DFT results

ordered Cd0.5Zn0.5Se (space group P63mc), under -1.5% of biaxial strain in the (0001) plane (on the ordered crystal's own axes) by DFT-PBEsol => calculated largest energy gap near the Fermi level 0.587 eV, calculated energy gap between occupied and unoccupied states 0.587 eV [lab value: unstrained Cd0.5Zn0.5Se (alloy, F-43m): band gap 2.1 eV (experimental value quoted from Adachi's 2009 compilation)]